We ran GW (G0W0 from r²SCAN) on gold incorporated on the silver sublattice in orthorhombic AgCNS (1 in 8) and found that its calculated largest gap near EF is 4.063 eV and its calculated E_gap (HOMO-LUMO) is 4.063 eV. In the lab, AgCNS (C2/c) shows a band gap of 3.4 eV (powder, nanostructure, diffuse reflectance).

We ran GGA-PBEsol on a (11-20)-oriented SrAuBi surface [P6_3mc] (7.2 Å film) and found that its ionization energy is 3.74 eV.

We ran OFR2 on Ba2Ga3Ge [P6/mmm] and found that its DOS within ~0.4 eV of EF is 0.454 states/eV per atom.

When ZnGa2Po3Te [Cm] is calculated with r²SCAN (remark: doubtful: the gap is so narrow that the bands may be inverted), the hole effective mass (harmonic mean over directions) is 0.089 m_0.

We ran HSE on the (11-20) surface of Ti4AlC2S [P-6m2] (4.7 Å film) and found that its vacuum work function is 3.90 eV.

When a (110)-oriented Ba2AuSb surface [Fm-3m] (11.5 Å film) is calculated with r²SCAN, the calculated band gap is 0.69 eV.

When Bi3SbSeTe5 [Imm2] is calculated with SevenNet-0 (machine-learned potential), the ΔEf is -0.11 eV/atom.

We ran r²SCAN on a neutral vacant selenium site (site 1 of 7) in TiPt4S3Se7 [P3m1] (45-atom cell, from the pure elements) (remark: doubtful: it includes the strain energy of another functional's geometry) and found that its defect formation energy is 1.68 eV.

We ran PET-OMat-S (machine-learned potential) on neutral titanium on the indium site in Ti3Rh2In3 [P-62m] (24-atom cell, from the pure elements) and found that its defect formation energy is 0.46 eV.

We ran r²SCAN on Au3In3Sn [R-3] and found that its ΔEf is -0.14 eV/atom.

When a (10-11)-oriented V2Ru surface [P-3m1] (10.7 Å film) is calculated with r²SCAN, the surface energy σ is 3.22 J/m^2.

We ran r²SCAN on V5Mo7 [C2/m] and found that its DOS within ~0.4 eV of EF is 0.679 states/eV per atom.

We ran r²SCAN on a neutral vacant lanthanum site (8-fold site) in Mg3La4Ag [P4/mmm] (32-atom cell) and found that its mean outward displacement of first-shell atoms from the defect site is -0.369 Å and its greatest distance moved by any host atom is 0.393 Å.

We ran BEEF-vdW on a (100)-oriented LaRuNiAs2 surface [P4/nmm] (8.5 Å film) and found that its DOS within ~0.2 eV of EF is 0.787 states/eV per atom.

We ran HSEsol on a neutral vacant antimony site in Sr2Au2Sb [C2/m] (30-atom cell) and found that its DOS within ~0.4 eV of EF is 0.332 states/eV per atom.

We ran DFT-LDA on neutral carbon at an interstitial site in CaNi2 [P6_3/mmc] (36-atom cell) (remark: doubtful: the average over energy may be far from the value at the Fermi level itself, and can even change the other way) and found that its DOS within ~0.4 eV of EF is 0.857 states/eV per atom.

We ran rev-vdW-DF2 on Be3SeS2 [C2/m] and found that its ΔEf is -0.97 eV/atom.

We ran optPBE-vdW on phosphorus incorporated on the carbon sublattice in trigonal Ti2C [R-3m] (1 in 12) (remark: doubtful: it includes the strain energy of another functional's geometry) and found that its energy of substitution is 0.74 eV.

We ran GGA-PBEsol on MgSc2Mn [P4/mmm] and found that its DOS within ~0.2 eV of EF is 1.004 states/eV per atom, its mean Fermi speed is 2.313 10⁵ m/s, its spin polarization around the Fermi energy is -53.64 %, its VRH shear modulus G is 33.91 GPa, its Hill Young's modulus EH is 86.84 GPa and its single-crystal elastic constant C11 is 126.4 GPa.

We ran GGA-PBEsol on platinum incorporated on the nickel sublattice (site 2 of 3) in Fe2Pd3Ni3 [Pmmm] (1 in 12) and found that its DOS within ~0.4 eV of EF is 0.932 states/eV per atom, its spin polarization around the Fermi energy is -60.24 %, its net magnetic moment of the simulation cell (spin only) is 36.89 μB and its highest spin magnetic moment among all atomic sites is 3.143 μB.

When neutral molybdenum on the tantalum site (site 1 of 2) in ZrTa2MoS8 [Pmm2] (24-atom cell) is calculated with r²SCAN+rVV10, the spin polarization around the Fermi energy is 1.00 %.

We ran GGA-PBEsol on a (110)-oriented ZrTi2Fe3 surface [P4/mmm] (4.2 Å film) and found that its DOS within ~0.2 eV of EF is 1.346 states/eV per atom, its spin polarization around the Fermi energy is -42.37 % and its highest spin magnetic moment among all atomic sites is 1.302 μB.

When FeB4 [P6_3/mmc] is calculated with r²SCAN (remark: doubtful), the highest spin magnetic moment among all atomic sites is 1.331 μB.

We ran r²SCAN on the (010) surface of MgHgSe2 [Cm] (4.3 Å film) and found that its surface energy σ is 0.30 J/m^2.